Formula, Space group, System, Theory, Remark, Result, expt.
diamond cubic Si, Fd-3m, "(001) surface, 8.2 Å film, hydrogen-capped", MACE-MPA-0 (machine-learned potential), -, surface energy relative to the bulk and H2 molecules 0.541 J/m², -
HfNbO4(100) surface, "I-4m2, tetragonal", 4.0 Å thin film, PBEsol, -, work function 3.50 eV, -
TaNiSi, F-43m, "(110) surface, 6.0 Å film", PBEsol, -, density of states within about 0.2 eV of the Fermi level 0.639 states/eV per atom, -
MgZn2Te3, Cm, "neutral Te vacancy (site 1 of 6), 36-atom cell, from the pure elements", PBEsol, -, defect formation energy 3.15 eV, -
FeNi, "Pm-3m, cubic", -, PBE, -, density of states within about 0.4 eV of the Fermi level 1.474 states/eV per atom; spin polarisation near the Fermi level -77.85 %; largest spin moment on one atom 2.725 μB, "Fe0.5Ni0.5 (alloy, Fm-3m): ordered moment = 2.6 μB (for Fe, neutron diffraction and magnetometry)"
fcc indium(001) surface, -, 16.4 Å thin film, PET-MAD-S 1.6 (machine-learned potential), -, surface energy 0.38 J/m2, "In (phase not stated): mean surface energy = 0.674 J/m² (high temperature, printed temperature unit doubtful)"
strontium magnesium fluoride (SrMgF4), "P4/mmm, tetragonal", -, PBE, -, volume 13.5 Å³/atom, "SrMgF4 (P21): volume = 13.20 Å³/atom (150 K, diffraction)"
Nb2AsP(010) surface, "Imm2, orthorhombic", 5.1 Å thin film, PBEsol, -, density of states within about 0.2 eV of the Fermi level 1.051 states/eV per atom, -
ZrTaWMoAl12, "Pmm2, orthorhombic", -, AM05, doubtful: it includes the strain energy of another functional's geometry, energy of mixing from Ta2WMoAl12 and Zr2WMoAl12 in the Pmmm structure -6.476 meV/atom, -
Hf3As2S3(10-10) surface, "P-62m, hexagonal", 6.2 Å thin film, PBEsol, -, electron affinity 3.57 eV, -
KTl2Li3I3Br3, "Cm, monoclinic", -, PET-MAD-S 1.6 (machine-learned potential), -, shear modulus (Hill average) 7.88 GPa; Young's modulus (Hill average) 20.90 GPa; highest zone-centre vibration of the computed cell 231.3 cm⁻¹; energy of mixing from TlLiIBr and KLiIBr in the R3m structure 0.407 meV/atom; Poisson's ratio (Hill average) 0.325; longitudinal speed of sound in a polycrystal 2.509 km/s, -
CuPt-ordered Ga2PAs(11-20) surface, -, 4.0 Å thin film, WC, doubtful: it includes the strain energy of another functional's geometry, surface energy 0.60 J/m2, -
MnAu2(001) surface, "I4/mmm, tetragonal", 17.2 Å thin film, PBEsol, -, density of states within about 0.2 eV of the Fermi level 0.452 states/eV per atom; spin polarisation near the Fermi level -29.53 %; largest spin moment on one atom 3.908 μB, -
TiTaRu2(110) surface, "P4/mmm, tetragonal", 8.7 Å thin film, PBEsol, -, work function 4.63 eV, -
rock-salt gallium nitride, -, -, PBEsol, -, lattice constant a 4.221 Å; density 7.395 g/cm³; mean distance to the nearest neighbour 2.111 Å; mean distance from Ga to its 6 nearest neighbours 2.111 Å, "GaN (hexagonal, P63mc): density = 6.1 g/cm³ (293 K)"
KFeSe2, C2/c, "Co substituting for Fe, 1 in 8", r2SCAN, -, lattice constant a 7.355 Å; lattice constant b 11.75 Å; lattice constant c 5.645 Å; mean distance from the doped site to its 4 nearest neighbours 2.340 Å; change in volume per atom -0.550 %, -
Li3NbTe3S, "R3m, rhombohedral", -, PBE, -, volume 33.9 Å³/atom, -
WNbTe4, -, "V_Nb[0] defect in a sheet, simulation box of 36 atoms", PBEsol, -, work function 4.85 eV, -
PtPdGe2(010) surface, "Pmc21, orthorhombic", 18.4 Å thin film, PBEsol, -, density of states within about 0.2 eV of the Fermi level 0.442 states/eV per atom, -
CuSnO2, P4mm, "sheet, 2 layers", r2SCAN+D3(BJ), -, cleavage energy 0.34 J/m2, -
In4GaAlP6, "P1, triclinic", "Ga_In[0] defect (site 2 of 4), 36-atom cell, μi = μi(pure element)", PET-MAD-S 1.6 (machine-learned potential), -, defect formation energy -0.22 eV, -
chalcopyrite cadmium silicon arsenide, -, "In_Cd defect, 1-in-8 replacement", SCAN, doubtful: it includes the strain energy of another functional's geometry, substitution energy 0.81 eV, -
In4P3As, "Amm2, orthorhombic", -, MACE-MPA-0 (machine-learned potential), -, energy of formation -0.23 eV/atom, -
Y2ScAlN4, "P2/m, monoclinic", "V_Al[0] defect, simulation box of 32 atoms", RPBE, "doubtful: the moment doesn't fit the electron count, so bands are partly filled on this k-mesh", calculated widest gap near the Fermi level 0.479 eV; calculated gap between filled and empty levels 0.000 eV, -